Computed values

formula; symmetry; system; measured; functional; remark; volume [Å³/atom]
Sn2CGe; #115; at 6 GPa; -; PET-OMAD-S (machine-learned potential); -; 20.2
W3Ge2Si4; #8; +0.75% biaxial strain in the (001) plane; -; PET-OMat-S (machine-learned potential); -; 14.4
rhombohedral Sb; R-3m; -; volume = 30.20 Å³/atom (diffraction); PBE; -; 31.8
Ga3SbS4; #139; -4.5% biaxial strain in the (001) plane; -; MACE-MPA-0 (machine-learned potential); -; 19.7
Nb2Se8I; I422; -; -; PET-MAD-S 1.6 (machine-learned potential); -; 27.9
KY2AgO4; #12; -0.8% biaxial strain in the (010) plane; -; PBEsol; -; 14.7
HfZrTiN3; #107; +2.25% biaxial strain in the (100) plane; -; PBEsol; -; 11.3
In3GaAl2Sb6; #156; -0.5% biaxial strain in the (11-20) plane; -; PBEsol; -; 31.4
rock-salt ZrN; Fm-3m; -; volume = 11.99 Å³/atom (diffraction); PBE; -; 12.1
K3Cl2Br; #139; +2% uniaxial strain along [110]; -; PET-OMAD-S (machine-learned potential); -; 32.6
BFN; #123; -3% biaxial strain in the (110) plane; -; AM05; not the ground state; 12.7
V3S4Se2; #164; -; -; PBE+D3(BJ); -; 17.0
ScLuO3; #156; -; -; PBE; -; 11.8
Li3BiO4; Pmn21; -; -; PBE; -; 12.4
silicon; -; at 10 GPa; Si (Fd-3m) at ambient pressure: volume = 20.02 Å³/atom (298 K, diffraction); LAK; -; 18.7
hcp yttrium; -; -; volume = 33.79 Å³/atom (diffraction); MACE-MPA-0 (machine-learned potential); -; 32.4
MnFe3; C2/m; -1% biaxial strain in the (001) plane; -; PBE; doubtful; 10.9
BaPbCl6; #166; -; -; WC; -; 28.2
BaZrO2I2; #99; -; -; PBE+D3(BJ); -; 24.6
NbAsBr; #156; -; -; PBE+D3(BJ); -; 21.1
cubic double perovskite Ba2BiTaO6; -; -2% uniaxial strain along [001]; -; PBE; -; 16.2
Pt3Pd; #65; +1% uniaxial strain along [100]; -; PBEsol; -; 14.9
cubic strontium stannate; #221; at 7.5 GPa; SrSnO3 (Pnma) at ambient pressure: volume = 13.07 Å³/atom (diffraction); PET-OMat-S (machine-learned potential); -; 13.3
BaSr2Ru3O9; #65; -; -; MS2; -; 12.4